- tetragonal Cu₂TaTiGe₄ (space group P4mm, No. 99): r²SCAN V/N 14.9 A^3/atom
- MnZnS2 (space group P-4m2): r²SCAN+rVV10 magnetic moment per atom 0.00 μB per atom
- Ge7Sn3 (space group Imm2): AM05+SOC DOS near E_F (about ±0.2 eV) 0.064 states/eV per atom
- rhombohedral Ga₄InP₃As₂ (space group R3m, No. 160), under uniaxial strain of +1.5% in the [112̄0] direction: PBEsol lowest optical phonon frequency at Γ (imaginary shown as negative) 42.10 cm-1
- hexagonal Au₂Ba (space group P6/mmm, No. 191): PBEsol density 10.80 g/cm³, nearest-neighbor distance averaged over all atoms 2.985 Å, cell parameter a 4.771 Å, unit-cell edge length c 4.144 Å, mean bond length between the Au site and its 3 nearest neighbours 2.755 Å; vs measured: a = 4.804, c = 4.119 Å
- tetragonal SnZrBa₂O₆ (space group I4/m, No. 87): PBEsol lowest optical phonon frequency at Γ (imaginary shown as negative) 34.54 cm-1, κ_l,avg (300 K) 5.668 W/m-K, phonon thermal conductivity κ_ph in the plane normal to c at 300 K 5.831 W/m-K, mean phonon thermal conductivity κ_ph at 300 K, excluding phonon-isotope scattering 5.717 W/m-K
- rhombohedral Ti₃La₄O₁₂ (space group R3̄, No. 148), ε_biax = +2.4% in the (112̄0) plane, all other strains zero: r²SCAN nearest-neighbor distance averaged over all atoms 2.031 Å, distance from titanium to the closest atom in its first coordination shell 1.873 Å, longest Ti bond length in the first coordination shell 2.161 Å
- La2NbVO8 (space group I-4m2): OFR2 V/N 15.6 A^3/atom
- cubic GaNaCs₂H₆ (space group Fm3̄m, No. 225): r²SCAN+D3(BJ) enthalpy of formation -0.25 eV atom⁻¹
- rhombohedral VMnF₆ (space group R3̄, No. 148): PBEsol lowest optical phonon frequency at Γ (imaginary shown as negative) 103.2 cm-1
- cubic InPd₂Y (space group Fm3̄m, No. 225): BLYP DOS near E_F (about ±0.2 eV) 0.553 states/eV per atom, Fermi-surface average of v_F 6.573 10⁵ m/s
- monoclinic SnMgSiO₅ (space group Cc, No. 9): PBEsol incompressibility 119 GPa